When gamma-GaSe (space group R3m) is calculated with LDA, the elastic tensor component C33 is 28.79 GPa and the elastic tensor component C44 is 9.24 GPa.
When Hf3O8W (space group Cmmm) is calculated with MACE-MPA-0 (machine-learned potential), the Voigt–Reuss–Hill shear modulus is 73.62 GPa, the Young's modulus (Voigt–Reuss–Hill average) is 196.5 GPa, the Voigt-Reuss-Hill Poisson ratio ν_VRH is 0.335, the longitudinal acoustic velocity (polycrystalline average) is 5.669 km/s, the speed of sound (shear waves, polycrystal) is 2.825 km/s and the θD from the mean sound velocity is 404.4 K.
When Al4Co2MoTa (space group Pmm2) is calculated with PBE (remark: not the ground state), the density of states within about 0.2 eV of the Fermi energy is 0.878 states/eV per atom, the spin polarization near the Fermi level is -18.07 % and the maximum local spin moment is 1.098 Bohr magnetons.
We ran SevenNet-l3i5 (machine-learned potential) on In2P3Tl (space group P3m1) (+3% strain applied along the [1-100] axis) (remark: without LO-TO splitting) and found that its highest-frequency Γ mode without LO–TO splitting is 322 1/cm.
We ran LAK on Co2Cu4PdPt (space group P4mm) (pressure: 10 GPa) and found that its calculated electronic band gap is 0.0 eV.
When beta-Mn2V2O7 (space group C2/m) is calculated with PBE, the min. V–1NN distance is 1.742 Å and the maximum distance from V to its first-shell neighbors is 1.805 Å.
When Co4CrFeGe2 (space group R-3m) (+1% equibiaxial strain in (0001)) is calculated with PBEsol, the lattice constant a is 4.046 Å, the c is 19.48 Å, the density ρ is 8.818 g/cm^3, the mean NN distance is 2.425 Å, the min. Ge–1NN distance is 2.426 Å and the maximum distance from Ge to its first-shell neighbors is 2.872 Å.
When kesterite copper zinc tin sulfide is calculated with PBE (remark: doubtful: the gap is so narrow that the bands may be crossed or inverted), the calculated lowest direct band-gap energy E_dir is 0.081 eV.
We ran PBE on FMgNZn (space group P3m1) and found that its heat of formation is -1.1 eV/atom.
We ran PBEsol on Sn (space group Pm-3m) and found that its density of states within about 0.4 eV of the Fermi energy is 0.549 states/eV per atom and its Γ-point frequency of the computational cell's topmost phonon branch is 119.1 1/cm.
We ran PBEsol on ordered ZnS0.5Te0.5 (space group R3m) ([0001] axis strained by +2.25%, remaining dimensions unchanged) and found that its strain energy per atom is 4.251 meV/atom and its applied uniaxial stress (σ > 0 for tension) is 2.389 GPa.
When HfZrO4 (space group P-4m2) (+4.5% shear strain between [001] and [110]) is calculated with GLLB-SC, the calculated lowest direct band-gap energy E_dir is 7.536 eV.
Experiment gives Au6K4S5 (P-62c) a volume of 26.39 Å³/atom (diffraction). We ran PW91 on Au6K4S5 (space group P31m) and found that its mean atomic volume is 30 Å^3/atom.
We ran rev-vdW-DF2 on C2HfSi (space group Pmm2) and found that its heat of formation is 0.4 eV/atom.
In the lab, LaNbO4 (monoclinic, C2/c) shows a density of 5.906 g/cm³ (powder, X-ray density, XRD unit cell). We ran PBE on LaNbO4 (space group I41/a) and found that its lattice constant a is 5.432 Å, its c is 11.74 Å, its density ρ is 5.671 g/cm^3, its mean NN distance is 1.983 Å, its min. La–1NN distance is 2.520 Å and its maximum distance from La to its first-shell neighbors is 2.529 Å.
We ran PBE on hcp Ag (space group P63/mmc) (-1.5% biaxial strain in the (0001) plane) (remark: doubtful) and found that its strain energy per atom is 4.357 meV/atom.
We ran PBEsol on ordered PbS0.25Se0.5Te0.25 (space group Pmm2) (pressure: 1.5 GPa) (remark: doubtful: the gap is so narrow that the bands may be crossed or inverted) and found that its calculated lowest direct band-gap energy E_dir is 0.044 eV.
In experiments on unstrained MgTe (P63mc), the volume is 32.42 Å³/atom (diffraction). We ran r²SCAN+D3(BJ) on wurtzite magnesium telluride (+1.2% equibiaxial strain in (0001)) and found that its mean atomic volume is 34 Å^3/atom.
When Cr3Si4Ti (space group R3) (constrained to the Cr3MnSi4 lattice) is calculated with LAK, the density of states within about 0.2 eV of the Fermi energy is 0.475 states/eV per atom.
We ran PBE+U on CaF4OV (space group Fdd2) and found that its heat of formation is -3.4 eV/atom.
We ran PET-MAD-S 1.6 (machine-learned potential) on F12GaRb4V (space group P-3m1) (+3% strain applied along the [0001] axis) and found that its mean atomic volume is 17 Å^3/atom.
We ran GFN1-xTB (tight binding) on ordered WSe1.75Te0.25 (space group Cm) (-0.8% strain applied along the [010] axis) and found that its mean atomic volume is 19 Å^3/atom.
We ran PBEsol+D3 on MgSnSeTe (space group P-6m2) and found that its density of states within about 0.2 eV of the Fermi energy is 0.522 states/eV per atom.
When BSi2Ta (space group P3m1) is calculated with rSCAN, the heat of formation is 0.1 eV/atom.
We ran MACE-MPA-0 (machine-learned potential) on CoTe2Zn (space group R-3m) and found that its bulk modulus B is 61 GPa.
We ran HSE06@PBE on Cd6SSeTe4 (space group C222) and found that its calculated lowest direct band-gap energy E_dir is 1.209 eV.
We ran PBE on C3GeSi2 (space group P3m1) and found that its mean atomic volume is 11 Å^3/atom.
Experiment gives Se (P3121) a volume of 27.26 Å³/atom (diffraction). We ran SevenNet-l3i5+D3(BJ) (machine-learned potential) on selenium (space group P3_121) and found that its mean atomic volume is 25 Å^3/atom.
We ran PBEsol on AuNi3PtZn3 (space group P-4m2) (+1.6% equibiaxial strain in (100)) (remark: doubtful: the average over energy may be far from the value at the Fermi level itself, and can even change the other way) and found that its density of states within about 0.2 eV of the Fermi energy is 0.679 states/eV per atom.
When Pb3Si (space group P-4m2) is calculated with PBEsol, the heat of formation is 0.4 eV/atom.
When AlAs2Ga2P (space group I-4m2) ((001)-plane biaxial strain: +3%, cell clamped out of plane) is calculated with r2SCAN, the strain energy per atom is 20.95 meV/atom and the average in-plane stress (tensile positive) is 4.773 GPa.
When FeNi3Pt3Ti (space group P-4m2) is calculated with MACE-MPA-0 (machine-learned potential) (remark: without LO-TO splitting), the highest-frequency Γ mode without LO–TO splitting is 237 1/cm.